DFT results

Calculations on 2H-WSe$_{2}$ (-4.5% biaxial strain in the (0001) plane) with PBE+D3(BJ) yield a calculated smallest direct gap of 1.399 eV. As measured, unstrained WSe2 (P63/mmc) has a smallest direct gap of 1.69 eV (0 K, reflectance of the A exciton).
Calculations on Cu4TiS4 [I-42m] with DFT-PBE yield a calculated smallest direct gap of 1.728 eV.
Calculations on Ca$_{2}$OsH$_{6}$ [Fm$\bar{3}$m] with DFT-PBEsol yield a calculated smallest direct gap of 2.642 eV.
With DFT-PBEsol, we obtain for HfZrS$_{4}$ [P2/m] (+2% biaxial strain in the (100) plane) a calculated smallest direct gap of 0.835 eV.
Calculations on Si$_{3}$Ge$_{5}$ [Pm] with DFT-PBE yield a calculated smallest direct gap of 0.274 eV.
With DFT (LDA), we obtain for Cd$_{4}$Pb$_{2}$S$_{3}$Se$_{3}$ [P3m1] a calculated smallest direct gap of 0.931 eV.
Calculations on ScInN$_{2}$ [R$\bar{3}$m] (-3.6% biaxial strain in the (0001) plane, other dimensions held) with DFT-PBEsol yield a calculated smallest direct gap of 2.740 eV.
With DFT-PBEsol, we obtain for SnSiO$_{4}$ [I$\bar{4}$m2] a calculated smallest direct gap of 2.792 eV.
With DFT-PBE, we obtain for TiNiSi [F$\bar{4}$3m] a calculated smallest direct gap of 1.276 eV.
With PBE0@PBE, we obtain for W2MoO9 [Cmmm] a calculated smallest direct gap of 3.159 eV.
Calculations on beta-NaFeO2-type ZnGeN$_{2}$ (-2.4% biaxial strain in the (010) plane) with HSE06@PBE yield a calculated smallest direct gap of 3.203 eV. Experiment gives unstrained ZnGeN2 (Pna21) a band gap of 3.42 eV (powder).
Calculations on WSnS$_{3}$Se [P3m1] with DFT-HSE06 (remark: doubtful: the step to a band edge, which was taken from another method's bands, may not hold here) yield a calculated smallest direct gap of 1.744 eV.
With revPBE, we obtain for TlF [Fm$\bar{3}$m] a calculated smallest direct gap of 2.084 eV.
With PBE0@PBE, we obtain for HfGeSi$_{2}$O$_{8}$ [I$\bar{4}$m2] (+1.6% biaxial strain in the (001) plane) a calculated smallest direct gap of 3.489 eV.
Calculations on 3C-SiC [F$\bar{4}$3m] (-1.5% uniaxial strain along [001], other dimensions held) with GW (G0W0 from LDA) yield a calculated smallest direct gap of 5.662 eV. As measured, unstrained SiC (3C, F-43m) has a smallest direct gap of 6.0 eV (298 K).
With LDA+U, we obtain for wurtzite ZnS [P6$_{3}$mc] (+2.25% uniaxial strain along [0001], other dimensions held) a calculated smallest direct gap of 2.223 eV. Experiment gives unstrained ZnS (2H, P63mc) a band gap of 3.91 eV (2 K, gap at Gamma).
With DFT-PBEsol, we obtain for In$_{3}$Ga$_{2}$AlP$_{6}$ [P3m1] (+2.4% biaxial strain in the (0001) plane) a calculated smallest direct gap of 0.575 eV.
With DFT-HSE06, we obtain for GeSiO$_{4}$ [Cmmm] a calculated smallest direct gap of 5.094 eV.
With GW (G0W0 from PBE), we obtain for Ga$_{3}$AlN$_{4}$ [P3m1] a calculated smallest direct gap of 3.358 eV. As measured, Ga3AlN4 (alloy, P63mc) has a band gap of 3.95 eV (film, 106 nm, 300 K, spectroscopic ellipsometry).
Calculations on TiO$_{2}$-B (+1.5% uniaxial strain along [010]) with DFT-PBEsol yield a calculated smallest direct gap of 2.917 eV. Measurements on unstrained TiO2 (anatase, I41/amd) find a smallest direct gap of 3.98 eV (experiment quoted from earlier work).
With DFT-HSE06, we obtain for ScGe$_{2}$SbTe$_{5}$ [P3m1] (+3% biaxial strain in the (0001) plane) a calculated smallest direct gap of 0.610 eV.
Calculations on InAlN$_{2}$ [P3m1] (on the lattice of GaAlN2) with B3LYP yield a calculated smallest direct gap of 2.401 eV. In the lab, Al0.5In0.5N (alloy, wurtzite, P63mc) shows an optical gap of 2.56 eV (film, sputtered on sapphire, degenerate n-type 10^20-10^21 cm-3, Burstein-Moss shifted).
Calculations on Pb$_{2}$ZrTiO$_{6}$ [P4mm] with GW (G0W0 from PBE) yield a calculated smallest direct gap of 3.563 eV.
With optB88-vdW, we obtain for YOI [P4/nmm] (on the lattice of BiOI) a calculated smallest direct gap of 3.541 eV.
Calculations on zinc-blende InP [F-43m] with DFT-PBE yield a calculated smallest direct gap of 0.651 eV. When it is measured, the band gap is 1.3 eV (p-type).
Calculations on TlGaAlP3 [Imm2] with DFT-PBE yield a calculated smallest direct gap of 0.701 eV.
Calculations on hexagonal WSi$_{2}$ (+2.25% biaxial strain in the (10-10) plane) with B3LYP yield a calculated smallest direct gap of 1.444 eV.
With PBE0@PBE, we obtain for LiBiO$_{3}$ [R$\bar{3}$c] (on the lattice of LiNbO3) a calculated smallest direct gap of 3.263 eV. In experiments on unstrained LiBiO3 (Pccn), the optical gap is 1.7 eV (diffuse reflectance).
With r2SCAN+D3(BJ), we obtain for Ag2S [Pn-3m] a calculated smallest direct gap of 1.915 eV. Measurements on Ag2S (P21/c) find a band gap of 1.1 eV.
With PBE+D3(BJ), we obtain for SiGe$_{3}$O$_{8}$ [Immm] a calculated smallest direct gap of 1.767 eV.
Calculations on MgGeCS [Pmm2] with rev-vdW-DF2 yield a calculated smallest direct gap of 0.597 eV.
Calculations on Mg$_{2}$TiHfO$_{6}$ [R3] (on the lattice of Mg2TiGeO6) with DFT-PBEsol yield a calculated smallest direct gap of 3.976 eV.